| formula | space group | case | experimental value | theory | remark | result |
|---|---|---|---|---|---|---|
| Ag3Cu3Sn2 | Pmm2 | - | - | DFT-PBE | - | formation energy 0.06 eV per atom |
| SrAl2Si2 | P-3m1 | at 3 GPa | - | MACE-MPA-0 (machine-learned potential) | - | volume 21.6 Å³ per atom |
| Mg6As3Bi | R-3m | (0001) in-plane biaxial strain of -0.75% | - | DFT-PBEsol | - | strain normal to the (0001) plane 0.922 % |
| beta-Sn3N4 | P63/m | (0001) biaxial strain, ε∥ = -3%, ε⊥ = 0 | unstrained Sn3N4 (Fd-3m): band gap 1.6 eV (powder, soft X-ray absorption and emission spectroscopy) | HSEsol | - | calculated band gap 1.66 eV |
| 4H-Cu | - | +1% strain applied along the [11-20] axis | - | GFN1-xTB (tight binding) | - | energy relative to the unstrained cell 0.137 meV/atom; uniaxial stress, positive in tension 0.570 GPa |
| CdSn3Zn2O6 | P4mm | - | - | r²SCAN+rVV10 | - | volume 16.6 Å³ per atom |
| rutile-type ZrO2 | - | (001) biaxial strain, ε∥ = +3.6%, ε⊥ = 0 | - | DFT-PBEsol | - | mean distance to the nearest neighbour 2.123 Å; shortest distance from O to its first shell of neighbours 2.123 Å; longest distance from O to its first shell of neighbours 2.185 Å |
| PtLiSi | F-43m | (001) biaxial strain, ε∥ = +3%, ε⊥ = 0 | - | DFT-PBEsol | - | density of states within about 0.2 eV of the Fermi level 0.458 states/eV per atom; mean Fermi velocity 8.002 10⁵ m/s; energy relative to the unstrained cell 18.81 meV/atom; mean in-plane stress, positive in tension 6.442 GPa |
| TiPtSi2 | Pmn21 | - | - | DFT-r2SCAN | - | density of states within about 0.2 eV of the Fermi level 0.387 states/eV per atom |
| SrHf7 | Pmm2 | - | - | DFT-PBE | - | bulk modulus 81 GPa |
| Pb2TiTaO6 | P4/mmm | - | - | MACE-MPA-0 (machine-learned potential) | without LO-TO splitting | highest zone-center phonon frequency 541 cm⁻¹ |
| thortveitite-type Mg2As2O7 | - | -1% strain applied along the [100] axis | - | WC | doubtful | hole mass (harmonic mean over directions) 1.402 m_e |
| Al5P2As2Sb | I-4m2 | - | - | DFT-PBE | - | volume 23.6 Å³ per atom |
| TaVO5 | Pmm2 | - | - | DFT-HSE06 | - | calculated band gap 2.23 eV |
| B1 InN | - | -0.75% strain applied along the [001] axis | - | GFN1-xTB (tight binding) | - | energy relative to the unstrained cell 0.660 meV/atom; uniaxial stress, positive in tension -2.135 GPa |
| SnNbS4 | P3m1 | using the SnPtS4 cell parameters | - | DFT-r2SCAN | - | density of states within about 0.2 eV of the Fermi level 0.425 states/eV per atom |
| TaCuAl2 | I-4m2 | - | - | DFT-PBEsol | - | formation energy -0.10 eV per atom |
| matlockite-type BaFCl | - | (001) in-plane biaxial strain of +0.8% | - | HSE06@PBE | - | calculated smallest direct gap 6.903 eV |
| NbP | I41md | - | - | PET-OMat-S (machine-learned potential) | - | lowest optical phonon at the zone centre (negative if imaginary) 177.6 cm⁻¹ |
| MgZn5O6 | P3m1 | -1% strain applied along the [1-100] axis | - | DFT-r2SCAN | - | lattice constant a 3.226 Å; lattice constant c 15.64 Å; density 5.230 g/cm³; mean distance to the nearest neighbour 1.971 Å; shortest distance from O to its first shell of neighbours 1.957 Å; longest distance from O to its first shell of neighbours 1.985 Å |
| NbTi2MoC4 | Cmm2 | - | - | DFT-PBE | - | density 6.314 g/cm³; mean distance to the nearest neighbour 2.186 Å; lattice constant a 5.603 Å; lattice constant b 5.995 Å; lattice constant c 5.208 Å; mean distance from the Ti site to its 6 nearest neighbours 2.246 Å |
| ZrWAlC | P3m1 | P3m1 ordered phase, 33% dissimilar pairs | - | DFT-r2SCAN | - | volume 14.9 Å³ per atom |
| WMo3S8 | - | sheet, +3% uniaxial strain along a shortest lattice vector | - | DFT-PBE | - | ionization potential 5.78 eV |
| BaCaHf2O6 | P4/mmm | - | - | MACE-MPA-0+D3(BJ) (machine-learned potential) | - | volume 14.1 Å³ per atom |
| monoclinic Ga2S3 | Cc | - | formation enthalpy -122.8 kcal/mol (298 K) | PET-OMAD-S+D3(BJ) (machine-learned potential) | - | formation energy -0.79 eV per atom |
| Cd3HgTe4 | Cm | (100) in-plane biaxial strain of -1% | - | MACE-MPA-0 (machine-learned potential) | - | volume 36.4 Å³ per atom |
| LaBiFe2O6 | R32 | (0001) in-plane biaxial strain of -2.4% | - | DFT-PBEsol | - | lattice constant a 5.330 Å; lattice constant c 13.29 Å; density 8.467 g/cm³; mean distance to the nearest neighbour 2.009 Å; shortest distance from O to its first shell of neighbours 1.908 Å; longest distance from O to its first shell of neighbours 1.924 Å |
| Ga4Te2SeS | Cm | - | - | PET-OMAD-S (machine-learned potential) | - | formation energy -0.31 eV per atom |
| SiSn | Fmmm | (010) biaxial strain, ε∥ = -3.6%, ε⊥ = 0 | - | DFT-PBEsol | - | mean distance to the nearest neighbour 2.449 Å; shortest distance from Sn to its first shell of neighbours 2.559 Å; longest distance from Sn to its first shell of neighbours 2.694 Å |
| MgCd2SnO4 | Amm2 | - | - | optB86b-vdW | doubtful: it includes the strain energy of another functional's geometry | formation energy -1.51 eV per atom |
| GaAlN2 | Pm | - | - | MACE-MPA-0 (machine-learned potential) | - | energy relative to the P2/m structure -9.02 meV/atom |
| AgH4YO4 | P2/m | - | - | HSE06@PBE | - | calculated smallest direct gap 3.446 eV |